DFT results

MACE-MPA-0 (machine-learned potential) predicts that ordered Hf0.25Zr0.5Ti0.25Si [#6] (under biaxial strain of +2.4% in the (100) plane) has an elastic strain energy of 19.11 meV atom⁻¹ and a mean in-plane normal stress in the tension-positive convention of 7.080 GPa. r2SCAN+rVV10 gives molybdenum sulfoselenide [#12] (+2% biaxial (100) strain at constant perpendicular cell length) a direction-averaged hole mass mh (harmonic mean) of 0.758 m_0. GGA-PBE predicts that Ag9InGeBi [#156] has an average volume per atom of 19.4 Å^3/atom. SevenNet-l3i5 (machine-learned potential) gives YScAl2O6 [#121] an average volume per atom of 10.0 Å^3/atom. SevenNet-l3i5 (machine-learned potential) predicts that W3MoCrN5 [#156] ([0001] axis strained uniaxially by +0.5%) has an average volume per atom of 10.1 Å^3/atom. GGA-PBEsol gives PtNiAgCu5 [#25] a lattice parameter along the a axis of 3.599 Å, a length of lattice vector b of 3.728 Å, a c-axis length of 7.378 Å, a crystallographic density Dx of 11.40 g/cm^3, a mean nearest-neighbour distance of 2.518 Å and a shortest Ag–X distance (X in the first shell) of 2.586 Å. GGA-PBE gives 4H-carborundum [#186] (external pressure of 5 GPa) an ε(0) of 10.4. Experimentally, SiC (4H, P63mc) at ambient pressure has a static permittivity of 9.7 (300 K). mBJ predicts that delafossite InCuO2 [R-3m] (at 1.5 GPa) (remark: doubtful) has a direction-averaged hole mass mh (harmonic mean) of 3.561 m_0. revTPSS gives Ti2CuAl [#47] (remark: doubtful: it includes the strain energy of another functional's geometry) an E_form of -0.22 eV per atom. r²SCAN gives ordered Mg0.25Cd0.75S0.375Se0.625 [#8] (under biaxial strain of +1% in the (001) plane) a direction-averaged hole mass mh (harmonic mean) of 0.430 m_0, an elastic strain energy of 1.004 meV atom⁻¹ and a mean in-plane normal stress in the tension-positive convention of 0.690 GPa. GGA-PBEsol predicts that CoNiSi4 [#123] (under biaxial strain of -4.5% in the (001) plane) has a density of states within about 0.2 eV of the Fermi energy of 0.172 states/eV per atom, an elastic strain energy of 37.55 meV atom⁻¹ and a mean in-plane normal stress in the tension-positive convention of -10.96 GPa. optB88-vdW gives SrSnBr4 [#129] (external pressure of 4 GPa) an electron effective mass m* of 0.45 m_0. GW (G0W0 from PBE) predicts that gallium(III) antimonide (-2.4% [001] uniaxial strain, lateral dimensions fixed) (remark: doubtful: the step to a band edge, which was taken from another method's bands, may not hold here) has a theoretical direct band gap of 1.128 eV. In experiments on unstrained GaSb (F-43m), the band gap is 0.67 eV. GGA-PBEsol predicts that ScNbSn4 [I422] (+0.75% biaxial strain in the (110) plane) has an average volume per atom of 23.1 Å^3/atom. LDA predicts that IrMnS4 [P21/c] has an E_form of -0.88 eV per atom. vdW-DF predicts that antiferrodistortive strontium titanium oxide has a theoretical direct band gap of 1.836 eV. Experimentally, it has a band gap of 3.26 eV (perovskite, single crystal, 3 K, optical absorption).